{"formula": "tetragonal Rb2NbBr2I4", "sg": "I4/mmm", "xc": "HSE06", "remark": "doubtful: it includes the strain energy of another functional's geometry", "ΔE_f [eV/atom]": -1.22}
{"formula": "B2 indium monotelluride", "case": "pressure: 6 GPa", "xc": "mBEEF", "near-Fermi-level density of states (DOS, window half-width ≈ 0.2 eV) [states/eV per atom]": 0.574, "mean Fermi velocity ⟨v_F⟩ [10⁵ m/s]": 8.801}
{"formula": "tetragonal Rb2SeCl4Br2", "sg": "I4/mmm", "case": "with the lattice vectors of Rb2SCl4Br2", "xc": "GGA-PBEsol", "theoretical smallest valence-to-conduction band gap at the same k-point [eV]": 2.339}
{"formula": "rhombohedral Hf4N3", "sg": "R-3m", "case": "-3% (0001) biaxial strain", "xc": "r²SCAN", "volume [Å^3/atom]": 12.6}
{"formula": "hexagonal Zr3O", "sg": "P6322", "case": "-1% (0001) biaxial strain", "xc": "r²SCAN", "volume [Å^3/atom]": 17.7, "lab value": "unstrained Zr3O (R-3c): volume 17.83 Å³/atom (diffraction)"}
{"formula": "monoclinic C2ZnN2Se2", "sg": "P21/c", "xc": "r²SCAN+D3(BJ)-ATM", "theoretical electronic band gap [eV]": 2.90}
{"formula": "monoclinic BaCdTiSe4", "sg": "P21/m", "case": "with the lattice vectors of BaSrTiSe4", "xc": "HSE06", "remark": "doubtful: a control may not isolate what it is meant to, or may not be quite as described", "theoretical electronic band gap [eV]": 2.16}
{"formula": "rhombohedral ordered Si0.5Ge0.5", "sg": "R3m", "xc": "rSCAN", "remark": "doubtful: it includes the strain energy of another functional's geometry", "ΔE_f [eV/atom]": 0.01}